Calculated properties

[r2SCAN] TiPt₂Si₆ in P3̄m1, no. 164: calculated density = 6.955 g/cm3, average nearest-neighbor distance ⟨dNN⟩ = 2.489 Å, unit-cell parameter a = 3.839 Å, cell length c = 11.34 Å, average nearest-neighbor distance at the 8-coordinate Pt site = 2.500 Å
[r2SCAN] Al₃S₄ in C2/m, no. 12: mean atomic volume = 18 Å³/atom
[r2SCAN] α′-gallium sesquisulfide in Cc, no. 9, +3.38% shear strain between [001] and [010]: energy relative to the unstrained structure = 2.227 meV atom⁻¹, shear stress τ = 0.961 GPa
[HSE06] HfTi₂VO₈ in C222, no. 21, -0.8% biaxial strain in the (100) plane: magnetization M = 0.1 μB per atom
[HSE06] SrMg3PbN4 in P1, Cm order with 36% unlike pairs: mean atomic volume = 15 Å³/atom
[LDA] Cd₄S₂SeTe in P3m1, no. 156: formation energy = -0.5 eV per atom
[PBEsol+D3(BJ)] bismuth(III) telluride in P3̄m1, no. 164: directionally averaged hole effective mass (harmonic mean) = 0.450 m_0; vs expt.: Bi2Te3 (R-3m): hole mass = 0.21 m_e (300 K)
[PBEsol] In₂Al₄N₅As in P3m1, no. 156: mean atomic volume = 14 Å³/atom
[PBEsol] VPt3 in P63/mmc: magnetization M = 0.1 μB per atom; vs expt.: VPt3 (Cu3Au type, Pm-3m): saturation moment per atom = 0.0253 μB (atomically ordered)
[r2SCAN] HfSiGe₂O₈ in P1̄, no. 2, P-1 order with 67% unlike pairs: mean atomic volume = 10 Å³/atom
[r2SCAN] Cu5Ge in R32, +0.75% uniaxial strain along [11-20]: density of electronic states g(E) within roughly 0.2 eV on either side of the Fermi level = 0.275 states/eV per atom, energy relative to the unstrained structure = 0.266 meV atom⁻¹, uniaxial stress σ (positive in tension) = 0.908 GPa
[HSE06] Ba2CaS3 in P-3m1: mean atomic volume = 29 Å³/atom
[revM11] CdGeAl₂O₅ in P3m1, no. 156: calculated minimum vertical band gap = 8.054 eV
[PBEsol] Au2CuAgIn4Te8 in Amm2, +3% biaxial strain in the (001) plane: energy relative to the unstrained structure = 7.101 meV atom⁻¹, ⟨σ∥⟩ (tension positive) = 1.244 GPa
[OFR2] Cu₂HfSSe₂ in C2/m, no. 12: mean atomic volume = 20 Å³/atom
[r2SCAN] In5Te6 in C2/m, -3% biaxial strain in the (010) plane: mean atomic volume = 30 Å³/atom
[PBEsol] A15 Nb3Sn in Pm-3n, -3% biaxial strain in the (110) plane: energy relative to the unstrained structure = 21.63 meV atom⁻¹, ⟨σ∥⟩ (tension positive) = -8.150 GPa
[HISS] Ti2Co5NiAl4 in I4/mmm (remark: doubtful: the cells may differ in a second way, such as a distortion that only some of them made, so their differences needn't come from the stated change): density of electronic states g(E) within roughly 0.4 eV on either side of the Fermi level = 0.413 states/eV per atom
[r2SCAN] BiNbO4 in P2/c: mean atomic volume = 13 Å³/atom; vs expt.: BiNbO4 (P-1): volume = 13.55 Å³/atom (diffraction)
[HSE12] Ge₂Bi₂S₅ in Cm, no. 8: calculated bandgap energy = 1.2 eV
[HSE06] FeNi2Ga in P4/mmm, at 7.5 GPa: calculated bandgap energy = 0.0 eV
[SevenNet-l3i5 (machine-learned potential)] LaAgOSe in P4/nmm, no. 129: elastic stiffness c44 = 21.15 GPa, ν_VRH = 0.322, longitudinal sound speed in the polycrystalline material = 3.829 km/s, S-wave velocity of the polycrystalline material = 1.961 km/s, elastic-constant Debye temperature TD = 239.3 K
[r2SCAN] Fe₃Pt₂PdNi₆ in Pmm2, no. 25, at 2.5 GPa: magnetization M = 1.3 μB per atom
[r2SCAN] MgGaAlSe₂TeS in P1, no. 1 (remark: doubtful: it includes the strain energy of another functional's geometry): formation energy = -1.0 eV per atom
[r²SCAN+rVV10] CoGe₄ in P3₁21, no. 152, on the lattice of RuGe4: density of electronic states g(E) within roughly 0.4 eV on either side of the Fermi level = 0.249 states/eV per atom
[PET-OMat-S (machine-learned potential)] LaY₂In₃Se₆ in C2/m, no. 12, C2/m order with 67% unlike pairs: mean atomic volume = 30 Å³/atom
[PBEsol] LuNbSe4 in C2/c, +1% biaxial strain in the (001) plane, other dimensions held: density of electronic states g(E) within roughly 0.4 eV on either side of the Fermi level = 0.178 states/eV per atom, energy relative to the unstrained structure = 1.836 meV atom⁻¹, ⟨σ∥⟩ (tension positive) = 1.343 GPa
[sX-LDA] BaSrHgGe in F4̄3m, no. 216: calculated bandgap energy = 0.0 eV
[PET-OMat-S (machine-learned potential)] Rb₂LaBiS₄ in P2/m, no. 10, at 1 GPa: compression modulus = 42 GPa
[HSE06] tetragonal rutile stannic oxide, +3% biaxial strain in the (100) plane: calculated bandgap energy = 2.6 eV; vs expt.: unstrained SnO2 (P42/mnm): band gap = 3.6 eV (0 K)
[HSE06] In₂WBr₆ in Fm3̄m, no. 225: mean atomic volume = 31 Å³/atom
[r²SCAN+rVV10] HfNbS₃Te in P3m1, no. 156, -1.5% uniaxial strain along [1-100]: mean atomic volume = 22 Å³/atom